Calculations on Sr2PdH4 (space group I4/mmm) (on the lattice of Ba2PdH4) with HSE06 yield a calculated direct band gap of 1.831 eV.
With HSE12, we obtain for Ag2CdSiSSe3 (space group Cm) (-1% biaxial strain in the (001) plane) a calculated direct band gap of 1.984 eV, an E_strained − E_unstrained of 0.932 meV per atom and a mean in-plane stress (negative in compression) of -0.604 GPa.
With r2SCAN+D3(BJ), we obtain for In3GaSe3S (space group Cm) (+1% uniaxial strain along [001]) a calculated direct band gap of 0.944 eV.
With DD-r2SCANH, we obtain for ZrSn2S3Se3 (space group P3m1) (+0.5% biaxial strain in the (0001) plane) a calculated direct band gap of 1.906 eV.
With r2SCAN+SOC, we obtain for CsRbTeF6 (space group P3) a calculated direct band gap of 5.127 eV.
Calculations on InGaAl2Sb2As2 (space group Cm) with LDA (VWN) (remark: doubtful: the gap is so narrow that the bands may be crossed or inverted) yield a calculated direct band gap of 0.031 eV.
Calculations on BaHBrCl (space group Pm) (at 1 GPa) with HISS+SOC yield a calculated direct band gap of 6.875 eV.
Calculations on AlB2P3 (space group P3m1) (+1.5% uniaxial strain along [0001]) with HSE06 yield a calculated direct band gap of 2.176 eV, an E_strained − E_unstrained of 3.177 meV per atom and an axial stress under uniaxial loading (tensile positive) of 4.766 GPa.
Calculations on Na2HfWO6 (space group R-3) with HSE06 yield a calculated direct band gap of 3.910 eV.
In experiments on Ca3Ti2O7 (Cmc21), the band gap is 3.94 eV (single crystal, 300 K, optical absorption). With r²SCAN, we obtain for Ca3Ti2O7 (space group I4/mmm) a calculated direct band gap of 2.714 eV.
In experiments on unstrained Y2S3 (monoclinic, P21/m), the band gap is 2.58 eV. With optB88-vdW, we obtain for Y2S3 (yttrium(III) sulfide) (space group C2/c) (on the lattice of Sc2S3) a calculated direct band gap of 0.993 eV.
With r²SCAN, we obtain for Zn2GeSiN4 (space group I-42m) (-3% uniaxial strain along [001], other dimensions held) a calculated direct band gap of 2.461 eV.
With LDA, we obtain for rhombohedral aluminium carbide (+1.12% shear strain between [1-100] and [0001]) a calculated direct band gap of 2.002 eV.
In experiments on CdMg3Te4 (alloy, F-43m), the band gap is 2.8 eV (film). Calculations on CdMg3Te4 (space group Pmm2) with LDA yield a calculated direct band gap of 1.644 eV.
Calculations on Si2CN4 (space group Aea2) with r2SCAN+D3(BJ) yield a calculated direct band gap of 4.971 eV.
In experiments on CdO (rock salt, Fm-3m), the smallest direct gap is 2.3 eV. Calculations on CdO (cadmium(II) oxide) (space group P3m1) with HSE06 yield a calculated direct band gap of 1.050 eV.
Calculations on YNbN2 (space group P63/mmc) (+4.5% biaxial strain in the (0001) plane) with HSE06 yield a calculated direct band gap of 0.884 eV, an E_strained − E_unstrained of 78.78 meV per atom and a mean in-plane stress (negative in compression) of 21.86 GPa.
Experiment gives unstrained MgGeO3 (Pbca) an optical gap of 5.68 eV (polycrystal, 295 K, diffuse reflectance). With HSE06, we obtain for post-perovskite magnesium metagermanate (+0.5% biaxial strain in the (100) plane) a calculated direct band gap of 4.682 eV.
In the lab, unstrained ZnTiO3 (R-3) shows a band gap of 3.1 eV. With rev-vdW-DF2, we obtain for LiNbO3-type zinc metatitanate (-1.5% biaxial strain in the (0001) plane) a calculated direct band gap of 2.880 eV.
Calculations on LiBa4AuC2O10 (space group I-42m) with r2SCAN0 yield a calculated direct band gap of 5.164 eV.
With PBEsol, we obtain for In2AlGaP3As (space group Cm) (-0.5% biaxial strain in the (010) plane) a calculated direct band gap of 1.010 eV.
Calculations on LuGeNO2 (space group Imma) with DD-r2SCANH yield a calculated direct band gap of 3.475 eV.
Calculations on SrGeP2 (space group I-42d) with SCAN0 yield a calculated direct band gap of 2.797 eV.
Calculations on Sc3InO6 (space group P-3m1) with HSE06 yield a calculated direct band gap of 4.338 eV.